Q: What does r2SCAN give for Cs3KAu2AsP [Pm] (-1% biaxial strain in the (001) plane)?
A: The V/N is 34 A^3/atom.

Q: What does PBEsol give for the zirconium titanium oxide ZrTi5O6 [#189]?
A: The mean density of states in a window of roughly ±0.4 eV centred on EF is 0.287 states/eV per atom, the arithmetic mean of the Voigt and Reuss shear moduli is 138.0 GPa, the VRH-averaged elastic modulus E is 344.9 GPa, the elastic modulus C11 is 399.1 GPa, the elastic modulus C12 is 138.2 GPa and the elastic modulus C13 is 142.0 GPa.

Task: estimate the WC result for rhombohedral Al4C3 [R-3m] (+2% uniaxial strain along [11-20]).
Answer: calculated minimum direct energy gap 1.909 eV

Task: estimate the PBEsol result for Zr7Mo [P4/mmm].
Answer: B0 105 GPa

Task: estimate the HSE06 result for TiIrRhCd [F-43m].
Answer: ΔEf -0.6 eV atom⁻¹

Task: estimate the RS-DDH+SOC result for MgAg2SiS4 [#121].
Answer: calculated E_gap 2.9 eV

Task: estimate the LDA result for the magnesium lutetium arsenide Mg2LuAs2 [#164] (same cell size and shape as Mg2LaAs2).
Answer: mean density of states in a window of roughly ±0.2 eV centred on EF 0.413 states/eV per atom

Q: What does r2SCAN give for Sn2CGe [#186]?
A: The lowest zone-center optical phonon frequency (negative if imaginary) is 39.78 cm^-1.

Task: estimate the HSEsol result for ordered W0.5Mo0.5Ru3 [#187].
Answer: calculated E_gap 0.0 eV

Task: estimate the MACE-MPA-0 (machine-learned potential) result for Sr2NiAl2Ga intermetallic [#187].
Answer: B0 44 GPa

Q: What does r2SCAN give for ScInTe3 [P21/m]?
A: The V/N is 35 A^3/atom.

Q: What does PET-OMat-S (machine-learned potential) give for YZrPt intermetallic [#129] (remark: without LO-TO splitting)?
A: The top zone-centre optical mode is 220 cm^-1.

Q: What does SG4 give for the niobium titanium carbide NbTi2C2 [#166]?
A: The ΔEf is -0.8 eV atom⁻¹.

Q: What does PBEsol give for ordered Mg0.5Cd1.5Rh2Ge [#8]?
A: The V/N is 17 A^3/atom.

Q: What does PBEsol give for the scandium indium oxide Sc2In2O [#166]?
A: The product of resistivity and electron mean free path in the ab plane is 10.88 10⁻¹⁶ Ω m², the (ρλ)_c is 30.68 10⁻¹⁶ Ω m², the Hill-averaged Poisson ratio is 0.293, the longitudinal acoustic velocity (polycrystalline average) is 4.919 km/s, the S-wave velocity of the polycrystalline material is 2.661 km/s and the Debye temperature from elastic wave velocities is 335.9 K.

Task: estimate the PBEsol0 result for Sn2Pb3Se2Te3 [#160] (uniaxial [1-100] strain of -2.4%, laterally clamped).
Answer: calculated E_gap 0.6 eV

Q: What does PBEsol give for NiAs-type ScTe [P63/mmc] (-2% biaxial strain in the (11-20) plane)?
A: The lowest zone-center optical phonon frequency (negative if imaginary) is 124.6 cm^-1.

Q: What does N12 give for ordered Cd0.25Zn0.5Hg0.25Se0.25Te0.75 [#8]?
A: The harmonic mean of the directional hole effective masses is 0.093 m0, the arithmetic mean of the Voigt and Reuss shear moduli is 18.94 GPa, the VRH-averaged elastic modulus E is 49.75 GPa, the maximum phonon frequency at Γ (simulation cell) is 183.1 cm^-1, the ΔE_mix vs. R3m CdHg3SeTe3 and R3m CdZn3SeTe3 is 5.287 meV atom⁻¹ and the Hill-averaged Poisson ratio is 0.314.

Q: What does MACE-MPA-0 (machine-learned potential) give for SrLaRu intermetallic [#63]?
A: The V/N is 33 A^3/atom.

In experiments on unstrained Bi2Te2Se (R-3m), a = 4.281, c = 29.922 Å (powder X-ray diffraction). In experiments on unstrained Bi2Te2Se (kawazulite, R-3m), the density is 8.08 g/cm³ (calculated from X-ray cell).
Task: estimate the r2SCAN+D3(BJ) result for tetradymite-type Bi2Te2Se [#166] (uniaxial strain ε = -1.5% along [1-100]).
Answer: a-axis lattice constant 4.259 Å, lattice constant c 31.01 Å, density 7.621 g/cm3, avg. NN distance rNN 3.041 Å, smallest first-neighbour distance of tellurium 3.030 Å and longest Te bond length in the first coordination shell 3.038 Å

Q: What does MS2 give for Zn4OTe2S [#111] (remark: doubtful: it includes the strain energy of another functional's geometry)?
A: The ΔE_mix vs. P-43m Zn4OS3 and P-43m Zn4OTe3 is 44.31 meV atom⁻¹.

Task: estimate the WC result for ScIn2AlN4 [Amm2].
Answer: calculated minimum direct energy gap 1.268 eV

When unstrained Mg2SiO4 (forsterite, Pnma) is measured, the static permittivity is 6.2 (at 1 MHz).
Q: What does r2SCAN give for Mg2SiO4 [P-3m1] (+1.2% uniaxial strain along [1-100])?
A: The ε(0) is 8.

Task: estimate the PET-MAD-S 1.6 (machine-learned potential) result for TiTaNbRu3 intermetallic [#156].
Answer: B0 181 GPa

Q: What does r2SCAN give for Ga3AlNSb3 [#25]?
A: The ΔEf is 0.0 eV atom⁻¹.

Q: What does r2SCAN give for the zirconium nickel oxide Zr3NiO [#63] ((001) biaxial strain, ε∥ = +2%, ε⊥ = 0)?
A: The lowest zone-center optical phonon frequency (negative if imaginary) is 84.25 cm^-1.

Task: estimate the PET-OMat-S (machine-learned potential) result for ordered NaSn0.5Ge0.5Te2 [#42].
Answer: arithmetic mean of the Voigt and Reuss shear moduli 5.59 GPa, VRH-averaged elastic modulus E 15.18 GPa, Hill-averaged Poisson ratio 0.357, longitudinal acoustic velocity (polycrystalline average) 2.503 km/s, S-wave velocity of the polycrystalline material 1.179 km/s and Debye temperature from elastic wave velocities 116.9 K

Task: estimate the r2SCAN+D3(BJ) result for SnZr2S3Se3 [#156].
Answer: harmonic mean of the directional hole effective masses 0.360 m0

Q: What does r2SCAN give for the platinum nickel silicide PtNiSi2 [#99]?
A: The a-axis lattice constant is 3.287 Å, the lattice constant c is 4.831 Å, the density is 9.860 g/cm3 and the avg. NN distance rNN is 2.345 Å.

Task: estimate the SOGGA11-X result for Mg2PN3 [Cmc21] (+0.5% uniaxial strain along [001]).
Answer: calculated minimum direct energy gap 8.061 eV

Q: What does r2SCAN give for the barium zirconium tin oxide Ba2ZrSnO6 [#225]?
A: The lowest zone-center optical phonon frequency (negative if imaginary) is 78.82 cm^-1.

Q: What does r2SCAN+D3(BJ)-ATM give for Hg2AsI2 [#2]?
A: The calculated minimum direct energy gap is 2.090 eV.